formula  space group  system  functional  remark  result  measured
Sn₂S₃Se  Imm2, no. 44  uniaxial strain ε = -2.4% along [100]  DFT-PBEsol  -  computed band-gap energy 0.3 eV  -
Al₄Se₃S  P3m1, no. 156  -  DFT (LDA)  -  hole conductivity effective mass (directional harmonic mean) 0.418 mₑ  -
Zr3Mo2N5  R-3m  -0.5% biaxial strain in the (0001) plane  DFT-PBEsol  -  average volume per atom 11 Å^3/atom  -
Mg₄ZnO₅  I4/m, no. 87  biaxial ε∥ = +2%, (001) plane  DFT (LDA)  -  me* 0.32 mₑ  -
C15 ZrW₂  -  -  DFT-PBEsol  -  length of lattice vector a 7.583 angstrom; volumetric mass density 13.98 g/cc; mean nearest-neighbor separation 2.835 angstrom  a = 7.621 Å (C15), density 14.31 g/cm³ (Cu2Mg type)
Tm3CoAl10  Pmmm  -  DFT-PBE  -  average volume per atom 19 Å^3/atom  -
MnFe₂Co₄Ni₅  Pmmm, no. 47  uniaxial strain ε = +2.4% along [001]  MEAM (force field)  -  average volume per atom 11 Å^3/atom  -
hexagonal YAlO₃  P6₃/mmc, no. 194  -  DFT (LDA)  doubtful: it includes the strain energy of another functional's geometry  total energy with respect to the Pm3̄m structure -9.57 meV atom⁻¹  -
Co₃S₄  Fd3̄m, no. 227  biaxial ε∥ = +0.5%, (001) plane  DFT-PBE  -  average volume per atom 14 Å^3/atom  unstrained Co3S4 (Fd-3m): volume 14.84 Å³/atom (diffraction)
LiMgPtSn  F4̄3m, no. 216  -  DFT (r2SCAN)  -  D(E) averaged from about 0.2 eV below to about 0.2 eV above EF 0.260 states/eV per atom; average Fermi velocity 10.13 10⁵ m/s; Hill shear modulus 45.72 GPa; Hill-averaged Young's modulus 118.4 GPa; elastic stiffness constant C11 124.6 GPa; elastic stiffness constant C12 82.16 GPa  -
HfTi₂N₃  P3̄m1, no. 164  -  PET-OMat-S (machine-learned potential)  -  lowest zone-centre optic mode frequency (negative when imaginary) 127.7 1/cm  -
YLuO3  P3m1  +1.5% biaxial strain in the (0001) plane  DFT-PBE  -  hole conductivity effective mass (directional harmonic mean) 0.894 mₑ; strain energy Es 5.067 meV atom⁻¹; avg. in-plane stress (+ = tension) 4.046 GPa  -
AlB₂Sb₃  Fmm2, no. 42  -  DFT (LDA)  -  average volume per atom 24 Å^3/atom  -
Hg₄GeS₆  Cc, no. 9  biaxial ε∥ = +0.75%, (001) plane  DFT-PBE  -  length of lattice vector a 12.78 angstrom; length of lattice vector b 7.402 angstrom; unit-cell edge length c 12.66 angstrom; volumetric mass density 6.300 g/cc; mean nearest-neighbor separation 2.416 angstrom; smallest first-neighbour distance of germanium 2.215 angstrom  unstrained Hg4GeS6 (low-temperature monoclinic, Cc): density 6.92 g/cm³ (calculated from lattice parameters, X-ray density)
MoAs₂  I4/mmm, no. 139  -  LDA (VWN)+SOC  -  D(E) averaged from about 0.2 eV below to about 0.2 eV above EF 0.677 states/eV per atom  -
Cu₄GeSiO₈  I4̄, no. 82  -  DFT-PBEsol  -  formation energy from the elements -1.1 eV per atom  -
CuInO₂  P3m1, no. 156  biaxial ε∥ = -2.25%, (0001) plane  DFT (LDA)  -  D(E) averaged from about 0.2 eV below to about 0.2 eV above EF 0.428 states/eV per atom; average Fermi velocity 1.947 10⁵ m/s; strain energy Es 8.281 meV atom⁻¹; avg. in-plane stress (+ = tension) -4.466 GPa  -
InGaTe₂  P6̄m2, no. 187  -  PBE+D3  -  average volume per atom 34 Å^3/atom  -
Ni3Fe3Sn2  P-6m2  -  MACE-MPA-0 (machine-learned potential)  -  bulk modulus 136 GPa  -
LiAuCu  Imma  -  DFT-PBE  -  average volume per atom 17 Å^3/atom  -
CoCuInSb  Pmn2₁, no. 31  -  DFT-PBE  -  D(E) averaged from about 0.2 eV below to about 0.2 eV above EF 0.630 states/eV per atom  -
LaScO₃  P3m1, no. 156  -  DFT-PBEsol  -  hole conductivity effective mass (directional harmonic mean) 2.004 mₑ  -
SrTa₂V₂O₁₁  R3̄m, no. 166  -  DFT (r2SCAN)  -  largest local magnetic moment (spin contribution) 0.000 μ_B  -
Mn₃GaN  Pm3̄m, no. 221  spin-unpolarized  DFT (LDA)  -  average volume per atom 10 Å^3/atom  Mn3GaN (Pm-3m): volume 11.85 Å³/atom (diffraction)
NbMoTe₄  P6̄m2, no. 187  -  DFT (LDA)  -  D(E) averaged from about 0.2 eV below to about 0.2 eV above EF 0.568 states/eV per atom  -
HfSiC2  P63mc  -  DFT-PBEsol  -  average volume per atom 13 Å^3/atom  -
GeSi₂O₆  C2, no. 5  biaxial ε∥ = +1.5%, (100) plane  SevenNet-0+D3(BJ) (machine-learned potential)  -  average volume per atom 13 Å^3/atom  -
SrZrFe4  F-43m  at 8 GPa  DFT-PBE  -  computed band-gap energy 0.0 eV  -
GeS2  -  sheet, +3% uniaxial strain in its plane, at right angles to a shortest lattice vector  DFT (r2SCAN)  -  CBM depth below vacuum 4.4 eV  -
PbGe7  Pmm2  -  GFN1-xTB (tight binding)  -  average volume per atom 26 Å^3/atom  -
ScGe2SbTe5  P3m1  -  DFT-PBE  -  computed minimum direct energy gap 0.429 eV  -
AlN  Fm-3m  -  GW (G0W0 from PBE)  -  computed band-gap energy 6.3 eV  AlN (wurtzite, P63mc): band gap 6.0 eV (300 K)